formula	space group	system	theory	remark	result	experiment
GeSi5	P-3m1	+2% uniaxial strain along [0001]	CHGNet 0.3.0 (machine-learned potential)	without LO-TO splitting	highest Γ-point phonon frequency 400 1/cm	-
Al₅InAs₃P₃	P3m1, #156	[11-20] axis strained uniaxially by -2.25%	hybrid DFT (HSE06)	-	unit-cell edge length a 3.985 angstrom; lattice constant c 19.66 angstrom; theoretical density 3.538 g/cm³; mean NN distance 2.404 angstrom; d_min(In–first shell) 2.535 angstrom; maximum first-shell In–neighbour separation r_max 2.619 angstrom	-
Co₃W	Pm-3n, #223	-	DFT (r2SCAN)	-	electronic DOS in a window of about ±0.2 eV centered on the Fermi energy 0.721 states/eV per atom; spin polarization near E_F -87.49 %; Hill-averaged shear modulus G_H 81.94 GPa; E_VRH 222.9 GPa; C11 398.0 GPa; C12 198.9 GPa	-
Al₃Sc₉O₂	P-3m1, #164	[11-20] axis strained uniaxially by -1.2%	DFT (r2SCAN)	-	unit-cell edge length a 6.227 angstrom; lattice constant c 7.661 angstrom; theoretical density 3.367 g/cm³; mean NN distance 2.385 angstrom; d_min(O–first shell) 2.172 angstrom; maximum first-shell O–neighbour separation r_max 2.222 angstrom	-
TaSeS	Pm, #6	-	rev-vdW-DF2	-	mean atomic volume 20 Å³/atom	-
Cu₄BaSe₃	Cmcm, #63	-	hybrid DFT (HSE06)	-	calculated VBM–CBM gap 0.7 eV	-
In2Ga3P5	Cm	-	DFT (PBEsol)	-	electron effective mass m* 0.08 m_e	-
ZrOTe	P6₃mc, #186	-	rev-vdW-DF2	-	spectral reflectance at 589 nm 40.89 %; RI at 589 nm 3.554; extinction coefficient κ (λ = 589 nm) 1.820; RI at 193 nm 1.674; extinction coefficient κ (λ = 193 nm) 1.975	-
ZnBe₄Te₅	I-4m2, #119	-	hybrid DFT (HSE06)	-	mean atomic volume 24 Å³/atom	-
Mo₂Zr₃HfSi₄	Amm2, #38	+2% (001) biaxial strain, out-of-plane dimension fixed	rMS-RPBEl	-	electronic DOS in a window of about ±0.2 eV centered on the Fermi energy 0.370 states/eV per atom	-
PbSnS2	Amm2	-	AFQMC	-	atomisation energy per atom 3.740 eV atom⁻¹	-
Sc2MnIr2NiAl2	P-4m2	-	BLYP	-	electronic DOS in a window of about ±0.2 eV centered on the Fermi energy 0.746 states/eV per atom; spin polarization near E_F -51.75 %; highest spin magnetic moment among all atomic sites 2.015 μB	-
B₄NP₂As	P3m1, #156	P = 2.5 GPa	hybrid DFT (HSE06)	-	calculated smallest direct gap 0.618 eV	-
SnCuAg₂	P3m1, #156	-	LAK	-	electronic DOS in a window of about ±0.2 eV centered on the Fermi energy 0.341 states/eV per atom	-
BaAl2GeO6	R-3	-	DFT (PBEsol)	-	harmonic average of the effective mass of holes over crystal directions 1.878 m_e	-
NbZnF₆	Fm-3m, #225	-1.5% (001) biaxial strain, out-of-plane dimension fixed	DFT (PBEsol)	-	strain-induced change in total energy 6.419 meV per atom; average in-plane normal stress (+ tensile, − compressive) -3.927 GPa	-
NbZrSiGe	Pmmm, #47	+1% isotropic strain within the (100) plane	revTPSS	-	electronic DOS in a window of about ±0.2 eV centered on the Fermi energy 0.570 states/eV per atom; average Fermi velocity 5.301 10⁵ m/s	-
Ni2Pd4Cu3Al3	P3m1	-	DFT (r2SCAN)	-	theoretical density 8.647 g/cm³; mean NN distance 2.479 angstrom; unit-cell edge length a 4.186 angstrom; lattice constant c 10.31 angstrom; average first-shell bond length around the Al site 2.636 angstrom	-
InTi₂ScN	P4/mmm, #123	-	BEEF-vdW	-	mean atomic volume 16 Å³/atom	-
Ni₅GeSi	P4/mmm, #123	+2% isotropic strain within the (110) plane	vdW-DF3-opt2	-	electronic DOS in a window of about ±0.2 eV centered on the Fermi energy 0.267 states/eV per atom	-
RuLiC₂O₆	R-3, #148	-	DFT (PBEsol)	-	mean atomic volume 9 Å³/atom	-
Th₂NAsO	Cm, #8	-	hybrid DFT (HSE06)	-	mean atomic volume 20 Å³/atom	-
C₅H₁₀N₂NiO₈	P-1, #2	P = 4 GPa	BEEF-vdW	-	mean atomic volume 9 Å³/atom	C5H10N2NiO8 (P-1) at ambient pressure: volume 9.37 Å³/atom (200 K, diffraction)
Cs₂UO₂Cl₄ (cesium uranyl chloride)	C2/m, #12	+4.5% isotropic strain within the (010) plane	HLE16	-	calculated VBM–CBM gap 1.6 eV	-